Calculated properties

According to r2SCAN meta-GGA, La2Sc4Ge3O2 (space group I4/mmm, #139) has a G-modulus of 61.2 GPa, an elastic modulus (E) of 150 GPa, a Poisson's ratio of 0.22, a mass density of 5.29 g/cc, a K of 88.3 GPa and a Ranganathan–Ostoja-Starzewski anisotropy index of 0.42. According to r2SCAN meta-GGA, Ta3Rh5 (space group Cmmm) has a G-modulus of 96.6 GPa, an elastic modulus (E) of 258 GPa, a Poisson's ratio of 0.33, a mass density of 14.4 g/cc, a K of 259 GPa and a Ranganathan–Ostoja-Starzewski anisotropy index of 0.49. At the r2SCAN meta-GGA level, V5CrGa2 (space group I4/mmm) shows a G-modulus of 94.2 GPa, an elastic modulus (E) of 237 GPa, a Poisson's ratio of 0.26, a mass density of 6.94 g/cc, a K of 160 GPa and a Ranganathan–Ostoja-Starzewski anisotropy index of 0.21. According to r2SCAN meta-GGA, Ti2Ni2Sn (space group P4_2/mnm, #136) has a G-modulus of 79.6 GPa, an elastic modulus (E) of 205 GPa, a Poisson's ratio of 0.28, a mass density of 7.51 g/cc, a K of 158 GPa and a Ranganathan–Ostoja-Starzewski anisotropy index of 0.00. At the r2SCAN meta-GGA level, La4CoSn8 (space group Pmm2, #25) shows a G-modulus of 32.9 GPa, an elastic modulus (E) of 82.3 GPa, a Poisson's ratio of 0.25, a mass density of 7.05 g/cc, a K of 52.7 GPa and a Ranganathan–Ostoja-Starzewski anisotropy index of 0.94. At the r2SCAN meta-GGA level, TiNb2Rh (space group P4mm, #99) shows a G-modulus of 58.4 GPa, an elastic modulus (E) of 159 GPa, a Poisson's ratio of 0.36, a mass density of 8.48 g/cc, a K of 185 GPa and a Ranganathan–Ostoja-Starzewski anisotropy index of 0.46. According to r2SCAN+rVV10, C7H10O6 (space group P2_1, #4) has a G-modulus of 6.5 GPa, an elastic modulus (E) of 17.1 GPa, a Poisson's ratio of 0.32, a mass density of 1.68 g/cc, a K of 14.7 GPa and a Ranganathan–Ostoja-Starzewski anisotropy index of 5.1. According to r2SCAN+rVV10, CaPd4Bi12 (space group Im-3, #204) has a G-modulus of 17.2 GPa, an elastic modulus (E) of 47.7 GPa, a Poisson's ratio of 0.39, a mass density of 10.2 g/cc, a K of 70.7 GPa and a Ranganathan–Ostoja-Starzewski anisotropy index of 1.3. At the r2SCAN+rVV10 level, TaTeS (space group P2_1/m, #11) shows a G-modulus of 21.9 GPa, an elastic modulus (E) of 55.8 GPa, a Poisson's ratio of 0.27, a mass density of 8.08 g/cc, a K of 31.5 GPa and a Ranganathan–Ostoja-Starzewski anisotropy index of 4.9. According to r2SCAN meta-GGA, YSbO4 (space group P-1, #2) has a G-modulus of 67.5 GPa, an elastic modulus (E) of 177 GPa, a Poisson's ratio of 0.32, a mass density of 6.08 g/cc, a K of 156 GPa and a Ranganathan–Ostoja-Starzewski anisotropy index of 2.0. According to r2SCAN meta-GGA, V3W5 (space group P4/mmm, #123) has a G-modulus of 99.3 GPa, an elastic modulus (E) of 266 GPa, a Poisson's ratio of 0.34, a mass density of 15 g/cc, a K of 274 GPa and a Ranganathan–Ostoja-Starzewski anisotropy index of 0.36. According to r2SCAN+rVV10, Sn4TeSeS2 (space group P2/m, #10) has a G-modulus of 31.1 GPa, an elastic modulus (E) of 78.5 GPa, a Poisson's ratio of 0.26, a mass density of 5.82 g/cc, a K of 55.0 GPa and a Ranganathan–Ostoja-Starzewski anisotropy index of 2.2. At the r2SCAN meta-GGA level, La3Ag3Al8 (space group Immm, #71) shows a G-modulus of 51.4 GPa, an elastic modulus (E) of 126 GPa, a Poisson's ratio of 0.23, a mass density of 5.39 g/cc, a K of 77.7 GPa and a Ranganathan–Ostoja-Starzewski anisotropy index of 0.55. According to r2SCAN+rVV10, Tl2SiS3 (space group P-1, #2) has a G-modulus of 9.4 GPa, an elastic modulus (E) of 24.8 GPa, a Poisson's ratio of 0.31, a mass density of 5.71 g/cc, a K of 21.4 GPa and a Ranganathan–Ostoja-Starzewski anisotropy index of 3.2. In experiments on it, the density is 5.62 g/cm³ (triclinic, calculated from lattice parameters, X-ray). At the r2SCAN+rVV10 level, Hg2CdTe2S (space group Cmc21) shows a G-modulus of 13.6 GPa, an elastic modulus (E) of 37.3 GPa, a Poisson's ratio of 0.37, a mass density of 7.10 g/cc, a K of 48.2 GPa and a Ranganathan–Ostoja-Starzewski anisotropy index of 0.39. At the r2SCAN meta-GGA level, Pu2C3-type Yb2C3 shows a G-modulus of 63.5 GPa, an elastic modulus (E) of 156 GPa, a Poisson's ratio of 0.23, a mass density of 9.36 g/cc, a K of 96.2 GPa and a Ranganathan–Ostoja-Starzewski anisotropy index of 0.21. In experiments on it, the density is 9.65 g/cm³ (Pu2C3 type, X-ray density; prepared at 70 kbar, 1300 C, X-ray diffraction). According to r2SCAN meta-GGA, AlMo4S8 (space group R3m, #160) has a G-modulus of 54.7 GPa, an elastic modulus (E) of 138 GPa, a Poisson's ratio of 0.27, a mass density of 4.73 g/cc, a K of 98.3 GPa and a Ranganathan–Ostoja-Starzewski anisotropy index of 0.10. At the r2SCAN meta-GGA level, YMg2Rh4Sn (space group R-3m, #166) shows a G-modulus of 66.4 GPa, an elastic modulus (E) of 172 GPa, a Poisson's ratio of 0.29, a mass density of 8.43 g/cc, a K of 139 GPa and a Ranganathan–Ostoja-Starzewski anisotropy index of 0.02. At the r2SCAN meta-GGA level, Zr2Pd4Pt (space group C2/m, #12) shows a G-modulus of 65.7 GPa, an elastic modulus (E) of 176 GPa, a Poisson's ratio of 0.34, a mass density of 11.5 g/cc, a K of 179 GPa and a Ranganathan–Ostoja-Starzewski anisotropy index of 0.73. According to r2SCAN meta-GGA, Ti5Te4 (space group I4/m) has a G-modulus of 28.1 GPa, an elastic modulus (E) of 68.4 GPa, a Poisson's ratio of 0.22, a mass density of 5.97 g/cc, a K of 38.9 GPa and a Ranganathan–Ostoja-Starzewski anisotropy index of 1.1. According to r2SCAN meta-GGA, Nb2Ag (space group Fmmm, #69) has a G-modulus of 53.6 GPa, an elastic modulus (E) of 143 GPa, a Poisson's ratio of 0.34, a mass density of 9.22 g/cc, a K of 148 GPa and a Ranganathan–Ostoja-Starzewski anisotropy index of 0.45. According to r2SCAN meta-GGA, KCu4Se3 (space group P4/mmm, #123) has a G-modulus of 16.3 GPa, an elastic modulus (E) of 43.7 GPa, a Poisson's ratio of 0.34, a mass density of 5.67 g/cc, a K of 45.6 GPa and a Ranganathan–Ostoja-Starzewski anisotropy index of 0.75. In the lab, KCu4Se3 (P4/mmm) shows a shear modulus of 13 GPa (polycrystal, from ultrasonic sound velocities). At the r2SCAN meta-GGA level, Zr2VAuN (space group P4/mmm) shows a G-modulus of 97.0 GPa, an elastic modulus (E) of 246 GPa, a Poisson's ratio of 0.27, a mass density of 9.21 g/cc, a K of 174 GPa and a Ranganathan–Ostoja-Starzewski anisotropy index of 0.18. At the r2SCAN meta-GGA level, LaNi3Pd2 (space group P6/mmm, #191) shows a G-modulus of 52.9 GPa, an elastic modulus (E) of 141 GPa, a Poisson's ratio of 0.33, a mass density of 9.15 g/cc, a K of 137 GPa and a Ranganathan–Ostoja-Starzewski anisotropy index of 0.17.